{"compound": "magnesium zinc oxide (Mg3ZnO4)", "space_group": "Cmmm", "system": "+2% isotropic strain within the (001) plane", "method": "evGW@r2SCAN", "calculated E_g [eV]": 6.5}
{"compound": "Ag2Bi2S3Se", "space_group": "C2", "system": "on the lattice of Ag2Tl2S3Se", "method": "GW (G0W0@HSE06)", "calculated E_g [eV]": 1.1}
{"compound": "hafnium zirconium tin sulfide (HfZrSnS6)", "space_group": "Cm", "system": "+2% equibiaxial strain in (001), other strain components zero", "method": "DFT-LDA", "calculated E_g [eV]": 0.5}
{"compound": "PbNa2GeS4", "space_group": "I-42m", "method": "hybrid DFT (HSE06)", "calculated E_g [eV]": 3.2}
{"compound": "Ag2BeGeS4", "space_group": "I-42m", "method": "hybrid DFT (HSE06)", "calculated E_g [eV]": 1.9}
{"compound": "In2Al2PAsSb2", "space_group": "Fmm2", "system": "under uniaxial strain of +2% in the [100] direction", "method": "HSEsol", "calculated E_g [eV]": 1.0}
{"compound": "Hg5S4Te", "space_group": "I-4", "method": "hybrid DFT (HSE06)", "calculated E_g [eV]": 0.2}
{"compound": "LaSbAs", "space_group": "P-6m2", "method": "optB88-vdW", "calculated E_g [eV]": 0.0}
{"compound": "Al4InAsSb4", "space_group": "R3m", "system": "under uniaxial strain of -0.75% in the [11-20] direction", "method": "hybrid DFT (HSE06)", "calculated E_g [eV]": 0.5}
{"compound": "barium gold hydride (BaAuH3)", "space_group": "R3m", "method": "DFT (PBEsol)", "calculated E_g [eV]": 0.6}
{"compound": "ZnPb2I6", "space_group": "C2/m", "method": "mBJ", "calculated E_g [eV]": 2.8}
{"compound": "Au3Cu intermetallic", "space_group": "Pm-3m", "system": "-1% isotropic strain within the (110) plane", "method": "hybrid DFT (HSE06)", "calculated E_g [eV]": 0.0, "experiment": "unstrained Au3Cu (ordered L1_2, Pm-3m): band gap 0 eV (metallic, no gap)"}
{"compound": "AlGa2PAs2", "space_group": "I-4m2", "system": "+0.8% isotropic strain within the (001) plane", "method": "DD-r2SCANH", "calculated E_g [eV]": 2.1}
{"compound": "Nb2Ag intermetallic", "space_group": "Fmmm", "method": "hybrid DFT (HSE06)", "calculated E_g [eV]": 0.0}
{"compound": "zirconium titanium tin sulfide (ZrTiSnS6)", "space_group": "P3m1", "system": "same cell size and shape as ZrTiSnSe6", "method": "HSE06+D3(BJ)", "calculated E_g [eV]": 1.3}
{"compound": "wolframite-type GaTaO4", "space_group": "P2/c", "system": "+2.4% biaxial strain in the (001) plane, other dimensions held", "method": "B3LYP", "calculated E_g [eV]": 5.2, "experiment": "unstrained GaTaO4 (P2/c): band gap 4.61 eV (powder, diffuse reflectance)"}
{"compound": "TlF", "space_group": "P4/nmm", "system": "at 2 GPa", "method": "hybrid DFT (HSE06)", "calculated E_g [eV]": 3.4}
{"compound": "V3Ir5 intermetallic", "space_group": "Amm2", "method": "MS-PBEl", "calculated E_g [eV]": 0.0}
{"compound": "SrBi2O4", "space_group": "R-3m", "system": "+1.5% uniaxial strain along [11-20]", "method": "CAM-B3LYP", "calculated E_g [eV]": 5.8}
{"compound": "CdB2GeO6", "space_group": "R-3", "method": "r2SCAN+rVV10", "calculated E_g [eV]": 4.2}
{"compound": "gallium aluminum arsenide (GaAl2As3)", "space_group": "P3m1", "system": "same cell size and shape as InAl2As3", "method": "DFT-LDA", "calculated E_g [eV]": 0.7}
{"compound": "titanium germanide (TiGe)", "space_group": "P-6m2", "method": "r2SCAN+rVV10", "calculated E_g [eV]": 0.0}
{"compound": "Si5C", "space_group": "I-4m2", "system": "+2.25% isotropic strain within the (001) plane", "method": "N12-SX", "remark": "doubtful", "calculated E_g [eV]": 0.2}
{"compound": "GeB2Se4", "space_group": "I422", "method": "hybrid DFT (HSE06)", "calculated E_g [eV]": 1.7}
{"compound": "LiTaIrAl", "space_group": "F-43m", "system": "at 4 GPa", "method": "WC", "calculated E_g [eV]": 0.4}
{"compound": "CrVMoWC2", "space_group": "P4mm", "method": "vdW-DF3-opt1", "calculated E_g [eV]": 0.0}
{"compound": "calcium cadmium vanadium oxide (CaCdV2O7)", "space_group": "C2", "method": "DFT (r2SCAN)", "calculated E_g [eV]": 3.3}
{"compound": "Y2NiAg intermetallic", "space_group": "Amm2", "system": "same cell size and shape as Y2PtAg", "method": "PBEsol+DMFT", "calculated E_g [eV]": 0.0}
{"compound": "gallium aluminum nitride (GaAlN2)", "space_group": "Pmn21", "system": "-4.5% isotropic strain within the (001) plane", "method": "DFT (PBEsol)", "calculated E_g [eV]": 2.9}
{"compound": "IrPt2Cu intermetallic", "space_group": "Pmmm", "method": "HISS", "calculated E_g [eV]": 0.0}
{"compound": "AlBP2", "space_group": "P-4m2", "system": "under 4 GPa pressure", "method": "hybrid DFT (HSE06)", "calculated E_g [eV]": 1.3}
{"compound": "V2Ni intermetallic", "space_group": "P-3m1", "method": "hybrid DFT (HSE06)", "calculated E_g [eV]": 0.0}